We ran PET-OMat-S (machine-learned potential) on Ga3AlBP5 (space group R3m) and found that its ΔHf is -0.30 eV/atom.
We ran GGA-PBEsol on Hf₂ZnC (space group P6₃/mmc) and found that its ΔHf is -0.59 eV/atom.
When VSnSe₃Te (space group Pm) is calculated with rev-vdW-DF2, the ΔHf is -0.40 eV/atom.
We ran rev-vdW-DF2 on Ga₂TeSe (space group P6₃mc) and found that its ΔHf is -0.42 eV/atom.
When Sn₄Se₅S (space group C2/m) is calculated with GGA-PBEsol, the ΔHf is -0.36 eV/atom.
When Mn2Fe3Ni2 (space group I4mm) is calculated with MACE-MPA-0 (machine-learned potential), the ΔHf is 0.01 eV/atom.
We ran RPA@PBEsol on YMnCuAs₂ (space group I4̄m2) (remark: not the ground state; doubtful: it includes the strain energy of another functional's geometry) and found that its ΔHf is -0.63 eV/atom.
We ran GGA-PBEsol on Sr₂PdAuIn₄ (space group Amm2) and found that its ΔHf is -0.60 eV/atom.
We ran GGA-PBEsol on Mn₂Fe₅In (space group I4/mmm) and found that its ΔHf is 0.16 eV/atom.
When YbCuIn₅ (space group P4/mmm) is calculated with GGA-PBEsol, the ΔHf is -0.26 eV/atom.
We ran LDA on InGaTe₂ (space group I4/mcm) (remark: doubtful: it includes the strain energy of another functional's geometry) and found that its ΔHf is -0.26 eV/atom.
When HfZr₂S₃Se₃ (space group R3) is calculated with LDA, the ΔHf is -1.53 eV/atom.
We ran HSE on Cd4AgAl3 (space group P4/mmm) and found that its ΔHf is 0.10 eV/atom.
We ran MACE-MPA-0 (machine-learned potential) on RhCoHgAl (space group F-43m) and found that its ΔHf is -0.10 eV/atom.
We ran r²SCAN on NaLaZr₂O₆ (space group P4/mmm) and found that its ΔHf is -3.48 eV/atom.
In the lab, TiTe2 (P-3m1) shows a formation enthalpy of -50.9 kcal/mol. When TiTe2 (space group P63/mmc) is calculated with RPA@r²SCAN, the ΔHf is -0.68 eV/atom.
When AgIrCu₂Al₂ (space group Fmm2) is calculated with GGA-PBEsol, the ΔHf is -0.02 eV/atom.
We ran r²SCAN on In₄Al₂P₃Sb₂As (space group R3) and found that its ΔHf is -0.31 eV/atom.
When Li₂TaO₃ (space group Immm) is calculated with BLYP (remark: doubtful: it includes the strain energy of another functional's geometry), the ΔHf is -2.55 eV/atom.
We ran SevenNet-0 (machine-learned potential) on KLi₂IrH₆ (space group P3̄m1) and found that its ΔHf is -0.48 eV/atom.
We ran N12 on RbKSe₅ (space group Cm) and found that its ΔHf is -0.53 eV/atom.
We ran r²SCAN on Ga₂Al₂PSb₃ (space group P1) (42% unlike-species pairs, P1 ordering) and found that its ΔHf is -0.29 eV/atom.
When MgZrSi₂O₇ (space group C2) is calculated with MS2 (remark: doubtful: it includes the strain energy of another functional's geometry), the ΔHf is -3.13 eV/atom.
We ran rev-vdW-DF2 on W₃MoSe₈ (space group P6̄m2) and found that its ΔHf is -0.58 eV/atom.
We ran r²SCAN on SrGeZnSb₂ (space group Cmc2₁) and found that its ΔHf is -0.41 eV/atom.
We ran RPA@r²SCAN on V₅W₃ (space group P4/mmm) and found that its ΔHf is -0.02 eV/atom.
We ran PET-OMat-S (machine-learned potential) on In₂B₂As₃Sb (space group Fmm2) (remark: doubtful: it relaxed to a cell whose proportions differ from the given one's by over 8%) and found that its ΔHf is 0.24 eV/atom.
When MoWSe₆ (space group P4mm) is calculated with GGA-PBEsol, the ΔHf is 0.20 eV/atom.
When Ir₇Fe₂ (space group P3̄1m) is calculated with PET-OMat-S (machine-learned potential) (remark: not the ground state), the ΔHf is -0.02 eV/atom.
When CaAlSbS (space group R3m) is calculated with RPA@r²SCAN, the ΔHf is -1.20 eV/atom.
We ran r²SCAN on Ti₄CoZn₃ (space group P4/mmm) and found that its ΔHf is -0.23 eV/atom.
In the lab, V2AlC (P63/mmc) shows a formation enthalpy of -0.4879 eV/atom (298 K, from measured equilibrium temperature). We ran vdW-DF-cx on V2AlC MAX phase (space group P63/mmc) (remark: doubtful: it includes the strain energy of another functional's geometry) and found that its ΔHf is -0.59 eV/atom.